First-principles data

fcc silver
functional: DFT-LDA
cell volume per atom: 16 Å³/atom
experiment: volume = 17.05 Å³/atom (293 K, diffraction)